Simulation summary

[r2SCAN+rVV10] trigonal Bi4InTe7 (P-3m1), (0001) slab: specific surface energy = 0.16 J m⁻²
[DFT-r2SCAN] Pr12Ni6Ge (Im-3) (remark: 4f moments left out): net spin moment = 0.00 Bohr magnetons per atom
[a calculation of effective masses (r2SCAN on HSE06's structure, without spin-orbit coupling)] rhombohedral Sr3Sc4O9 (R3): mean hole effective mass mh* = 6.50 mₑ, hole effective mass in the lightest direction = 5.19 mₑ, maximum eigenvalue of the hole effective-mass tensor = 13.11 mₑ, m*_DOS,h = 6.73 mₑ, splitting between the top two valence bands at the VBM = 0.18 eV, smallest separation ΔE_min to the next band for near-edge hole states = 0.02 eV
[DFT-r2SCAN] CaCu5-type YFe5 (P6/mmm): shear modulus = 60 GPa, E = 155 GPa
[DFT-r2SCAN] hexagonal BaPdAs (P-6m2): frequency of the highest optical mode at q = 0 neglecting LO–TO splitting = 199 cm^-1, min. optical phonon freq. = 85 cm^-1, frequency of Ba vibrating in phase with its periodic images = 74.7 cm^-1
[DD-r2SCANH with spin-orbit coupling] monoclinic NbSbO5 (C2/c): calculated E_gap = 4.56 eV
[DFT-r2SCAN] orthorhombic Hf2ZrGaC (Cmcm), (041) slab: specific surface energy = 2.31 J m⁻²
[r2SCAN, with independent particles] tetragonal Ag2HgSnTe4 (I-42m): imaginary refractive index k of the film at 365 nm = 1.64, index of refraction of the film at 365 nm = 3.01
[Boltzmann equation in r2SCAN] tetragonal Cu4MnSe4 (I-42m) (remark: without scattering by electrons or spins; metallic, and in good metals electrons carry most of the heat; the lattice part leaves out scattering by electrons, so may be too high): lattice thermal conductivity anisotropy ratio κ_max/κ_min at room temperature (BTE, r2SCAN) = 1.07, lattice thermal conductivity along the least conductive direction at room temperature (BTE, r2SCAN) = 3.29 W m⁻¹ K⁻¹, directionally averaged lattice contribution to the thermal conductivity at room temperature (DFT, r2SCAN) = 3.45 W m⁻¹ K⁻¹
[DFT-r2SCAN] TiMoN2 (Pmmn): average volume per atom = 9.7 Å³ per atom
[DFT-HSE06] monoclinic bismuth dioxide (C2/c): average volume per atom = 14.9 Å³ per atom [measured: volume = 13.98 Å³/atom (diffraction)]
[r2SCAN+rVV10] tetragonal CsPt2Bi2 (I4/mmm): mass density = 10.31 g/cm^3, energy relative to the most stable decomposition products = 89 meV atom⁻¹, atomisation energy per atom = 3.90 eV per atom, electronic density of states at the Fermi level N(EF) = 0.49 per eV per atom
[DFT-r2SCAN] monoclinic GaOsO4 (P21/c): average volume per atom = 10.5 Å³ per atom
[r2SCAN+rVV10] monoclinic Ag2ZnSiSeS3 (Cm): largest longitudinal-mode acousto-optic figure of merit = 8.89 10⁻¹⁵ s³/kg, Brillouin figure (n⁷p²/ρv)_max = 796.2 10⁻⁹ m² s/kg, dn_avg/dP = 5.80 10⁻³ per GPa, highest photoelastic stress coefficient = 53 per TPa
[Boltzmann equation in r2SCAN+U, with Mg's mass set to 87.6] monoclinic Ba2MgCoV2F14 (C2/c), temperature: 300, mass of: Mg, mass: 87.6 (remark: without scattering by spins): b-axis lattice thermal conductivity κl at room temperature from Boltzmann transport theory in r2SCAN+U, with one element assigned a different mass = 1.06 W m⁻¹ K⁻¹, κL along c at room temperature (r2SCAN+U BTE, modified mass for one element) = 1.15 W m⁻¹ K⁻¹
[r2SCAN's bands fitted to HSE06's (with spin-orbit coupling)] orthorhombic BaSiN2 (Cmce): SOC-included HSE06 gap of the input bands = 4.14 eV